AuTe2I in #51, (010) plane strained biaxially by +1.5%
functional: DFT-PBEsol
atomic volume: 30.5 Å3/atom
expt.: unstrained AuTe2I (Pmma): volume 30.24 Å³/atom (diffraction)

Li3Ni4SbO8 in C2/m
functional: DFT (r2SCAN)
maximum spin magnetic moment on a single atom: 1.660 Bohr magnetons

Mg3Cu2O4Cl2 in I4/mmm, at 12 GPa
functional: PET-OMAD-S (machine-learned potential)
atomic volume: 11.1 Å3/atom

NbSe2, two-dimensional (2D) nanosheet, isotropic in-plane strain of +2.4%
functional: PET-MAD-S 1.6 (machine-learned potential)
strain energy: 11.86 meV atom⁻¹
avg. in-plane σ2D (tension > 0): 2.191 N/m

RuWCN in #25
functional: DFT-PBE
heat of formation: 0.27 eV atom⁻¹

SnGeSi2O8 in #5, (100) plane strained biaxially by -1.2%
functional: HSE06@PBE
theoretical band gap Eg: 5.14 eV

ZrCu in #221
functional: DFT-PBE
DOS within ~0.2 eV of EF: 1.423 states/eV per atom
average Fermi velocity: 2.876 10⁵ m/s

TiSiO4 in #4
functional: MACE-MPA-0 (machine-learned potential)
remark: without LO-TO splitting
highest phonon wavenumber at q = 0 (without LO–TO splitting): 1066 1/cm

Ni2FeCo in Pmm2
functional: MEAM (force field)
remark: without LO-TO splitting
highest phonon wavenumber at q = 0 (without LO–TO splitting): 313 1/cm

ScInAl2O6 in #164
functional: DFT-PBEsol
remark: without LO-TO splitting
highest phonon wavenumber at q = 0 (without LO–TO splitting): 773 1/cm

BaMnSb2 in #139, (001) plane strained biaxially by +1%
functional: DFT-PBEsol
magnetic moment: 0.00 μB/atom

HgCdS2 in #156
functional: Stillinger-Weber (force field)
atomic volume: 25.0 Å3/atom

rock-salt LaS
functional: DFT-PBEsol
stiffness matrix element C44: 19.68 GPa
Poisson's ratio (Voigt–Reuss–Hill average): 0.309
aggregate compressional wave velocity VP: 5.025 km/s
isotropic aggregate VS: 2.642 km/s
θD from elastic constants: 301.5 K
expt.: Debye temperature 276 K (NaCl type, calorimetric, from specific heat at helium temperatures)

WMoS4, sheet
functional: DFT (r2SCAN)
average electron effective mass: 0.38 mₑ

Mg3CoGe2O8 in P21/c
functional: DFT (r2SCAN)
magnetic moment: 0.21 μB/atom

NbW3Se8 in #44, uniaxially strained by -1.5% along [001]
functional: PBE+D3(BJ)
remark: doubtful
DOS within ~0.4 eV of EF: 0.270 states/eV per atom